Crystal, Space group, Case, Functional, Remark, Result, experimental value
SrIr4Al2Si2, P4/nmm, -, r2SCAN, -, volume 15.8 Å3/atom, -
monoclinic La5O2NS4, C2/m, -, HSE06, -, calculated bandgap 2.27 eV, -
rhombohedral Ba24Bi15O60(NO4), R3m, -, HSE06, -, calculated bandgap 2.08 eV, -
monoclinic K3Co12Sn2As34, C2/m, -, r2SCAN, the magnetic order is undecided, maximum local magnetic moment 0.12 μB; saturation magnetic polarisation J_s 0.01 T; magnitude of the spin polarization at the Fermi level 51 %, -
cubic FeN (iron mononitride), F-43m, -, r2SCAN, -, calculated bandgap 0.12 eV, -
monoclinic Tl3Sc(AsO4)4, C2/m, -, r²SCAN+rVV10, -, theoretical density 6.21 g/cc; E_hull (compound itself excluded from the hull) 34 meV atom⁻¹; atomization energy per atom 4.34 eV atom⁻¹, -
(NH4)2CsAgZn4F12, Pm, -, r2SCAN, -, theoretical density 4.62 g/cc; E_hull (compound itself excluded from the hull) 29 meV atom⁻¹; atomization energy per atom 3.51 eV atom⁻¹, -
monoclinic Pd5S2, C2/c, -, r2SCAN, -, E_form -0.24 eV atom⁻¹, -
Li2SrSiO4, P3121, -, "an estimate of Ce³⁺'s light (r²SCAN+U ΔSCF and a learned potential's force constants, scaled to measurement)", -, estimated Ce³⁺ 5d→4f emission energy 3.05 eV, -
tetragonal SmThGe2, I41/amd, -, r2SCAN, -, theoretical density 8.26 g/cc; E_hull (compound itself excluded from the hull) 30 meV atom⁻¹; N(E_F) 0.48 per eV per atom, -
trigonal Cs2Cu7Sb2 (0001) surface, P321, -, r²SCAN+rVV10, -, work function Φ 2.32 eV, -
tetragonal Ag2MgSiSe4 (110) surface, I-4, -, r²SCAN+rVV10, -, surface energy σ 0.62 J m-2, -
Ni3Al4O9, C2/m, -, r2SCAN, -, maximum local magnetic moment 1.63 μB; energy gain of the FM state over the most stable alternative spin configuration -44.1 meV per magnetic atom, -
tetragonal Zr10NiSnSb4, I422, -, r2SCAN, -, theoretical density 7.59 g/cc; E_hull (compound itself excluded from the hull) 21 meV atom⁻¹; atomization energy per atom 5.39 eV atom⁻¹; N(E_F) 0.68 per eV per atom, -
monoclinic K2Ba6CuTa3Nb6O30 (001) surface, P2/m, -, r2SCAN, -, adsorption energy E_ads of H2O on a surface metal or metalloid cation -0.98 eV; adsorption energy E_ads of NH3 on a surface metal or metalloid cation -1.22 eV; H2O adsorption energy minus NH3 adsorption energy on a metal/metalloid cation 0.25 eV, -
orthorhombic LiCuGaAlS4, P2221, -, r²SCAN+rVV10, -, modulus of elasticity in shear 31 GPa; E-modulus 82 GPa, -
trigonal PbIr2O6, P-31m, -, r2SCAN, -, net magnetization 0.22 Bohr magnetons per atom, -
cubic BaHgS2, Pa-3, -, r²SCAN+rVV10, -, net magnetization 0.00 Bohr magnetons per atom, -
Hg6InAs3Se12, R3m, -, r²SCAN+rVV10, -, theoretical density 5.96 g/cc; atomization energy per atom 2.39 eV atom⁻¹, -
hexagonal Ti3Ga2N2, P63/mmc, -, r2SCAN, -, bulk modulus B 159 GPa, -
monoclinic CdBeSe2, Cc, -, r²SCAN+rVV10, -, E_form -0.81 eV atom⁻¹, -
triclinic SnV2O4, P1, -, r2SCAN, -, bulk modulus B 29 GPa, -
tetragonal CaGd2BeAl2Si2O12, I41/acd, -, "r²SCAN+U, at the ground state's structure", -, estimated E_C − E_5d(Ce³⁺) 0.61 eV, -
triclinic Ag4Nb5MoO15F5, P1, -, HSE06, -, calculated bandgap 2.42 eV, -
tetragonal Hf9GeSi4, I4/mcm, -, r2SCAN, -, volume 18.6 Å3/atom, -
MgHg2Se2S, Cmc21, (310) surface, r²SCAN+rVV10, -, surface energy σ 0.37 J m-2, -
rhombohedral BaHf(BO3)2, R-3, -, r2SCAN, -, bulk modulus B 100 GPa, -
cubic AlN (aluminium nitride), Fm-3m, "(100) surface, against: Si", r²SCAN+rVV10, -, VBM depth below vacuum (semi-local functional) 4.84 eV; semi-local DFT electron affinity (EA) -0.74 eV, "AlN (P63mc): ionisation energy = 9.5 eV (air-exposed epitaxial film, unchanged after sputter and anneal, synchrotron ARUPS); AlN (phase not stated): electron affinity = 1.9 eV (clean surface, approximate)"
tetragonal LiIn2AsTe2, I-4m2, -, r²SCAN+rVV10, -, volume 30.9 Å3/atom, -
rhombohedral Sn2AsTe, R-3m, -, r²SCAN+rVV10, -, theoretical density 6.42 g/cc; E_hull (compound itself excluded from the hull) 50 meV atom⁻¹; atomization energy per atom 3.26 eV atom⁻¹; N(E_F) 0.33 per eV per atom, -
monoclinic NbTeI, C2/m, -, r²SCAN+D4, -, modulus of elasticity in shear 15 GPa; E-modulus 37 GPa, -
monoclinic KLa5C2Cl10, P21/c, -, r²SCAN+rVV10, -, modulus of elasticity in shear 17 GPa; E-modulus 45 GPa, -